DFT results

Compound	Space group	Case	Method	Result	experiment
monoclinic Sn2PtS3Se3	Cm	under 2 GPa pressure	vdW-DF2	calculated direct band gap 0.709 eV	-
tetragonal TaMoW6	P4/mmm	-	mBEEF	ΔEf -0.1 eV atom⁻¹	-
orthorhombic Cs2P2SO5	Imm2	-2% (001) biaxial strain	DFT-PBEsol	frequency of the lowest Γ-point optical mode (negative values denote imaginary frequencies) -41.22 1/cm; average high-frequency dielectric constant 2.489; direction-averaged n(0) 1.578	-
monoclinic Pd5Zn	C2/m	-	DFT-PBEsol	DOS within ~0.4 eV of EF 1.118 states/eV per atom	-
HfRePtSe6	P3m1	on the lattice of HfZrPtSe6	r2SCAN+rVV10	DOS within ~0.2 eV of EF 0.177 states/eV per atom; spin polarization near EF -12.53 %; maximum local spin moment 2.189 μB	-
orthorhombic Sn4SSe2Te	Pmm2	-	DFT (r2SCAN)	average volume per atom 28 Å³ per atom	-
orthorhombic La2Br4ICl	Amm2	-	DFT (LDA)	calculated direct band gap 2.362 eV	-
rhombohedral strontium hafnate	R-3	-	hybrid DFT (HSE06)	calculated direct band gap 6.279 eV	SrHfO3 (Pnma): band gap = 6.1 eV (film, spectroscopic ellipsometry)